DFT results

Formula  Symmetry  System  Theory  Result  lab value
trigonal HfN6Ti4Zr  #156  C substitutional on N (site 2 of 6), 1 in 24  r²SCAN  unit-cell edge length a 3.084 angstrom; c-axis lattice parameter 15.04 angstrom; ⟨dNN⟩ (dopant site, 6-fold coordination) 2.173 angstrom; volumetric strain based on volume per atom 0.309 %  -
trigonal Hf6In2N  #164  -  mBEEF  density of electronic states g(E) within roughly 0.4 eV on either side of the Fermi level 0.816 states/eV per atom  -
orthorhombic ScZn2Zr  #63  -  BEEF-vdW  density of electronic states g(E) within roughly 0.2 eV on either side of the Fermi level 0.866 states/eV per atom  -
Fe2Co2Ni5Au3  Cm  -  MACE-MPA-0 (machine-learned potential)  average volume per atom 13.0 Å^3/atom  -
monoclinic BK2LiO3  #5  neutral H interstitial, 28-atom cell  GGA-PBEsol  computed largest gap near EF 2.804 eV; computed E_LUMO − E_HOMO 0.040 eV  -
orthorhombic Cu2RbS4V  #40  Cl substitutional on S (next to 2 Cu and 1 V), 1 in 16  DD-PBE0  computed largest gap near EF 2.269 eV; computed E_LUMO − E_HOMO 2.269 eV; net spin magnetisation per cell 1 μB; maximum spin magnetic moment on a single atom 1.011 μB  undoped Cu2RbS4V (Ama2): band gap = 1.45 eV (optical measurement)
orthorhombic AgAuK2S2  #38  -  HISS  computed energy gap 2.13 eV  -
hexagonal bismuth selenobromide  #186  atomically thin sheet, 3 layers  PET-MAD-S 1.6+D3(BJ) (machine-learned potential)  cleavage energy 0.29 J m-2  -
trigonal CF2N2Sr2  #164  -  r²SCAN  computed energy gap 4.12 eV  -
AuCu2NiSn2  C2/m  (100) surface, 19.5 Å film  HSE03  work function φ 4.52 eV  -
orthorhombic InSbSn2Te5  #36  atomically thin sheet, 2 layers  HSE  computed lowest direct bandgap 1.203 eV  -
monoclinic Al3Ca2Ir2  #12  neutral Ir-on-Al antisite defect (next to 3 Al and 3 Ir), 28-atom cell, from the pure elements  GGA-PBEsol  E_form 1.46 eV  -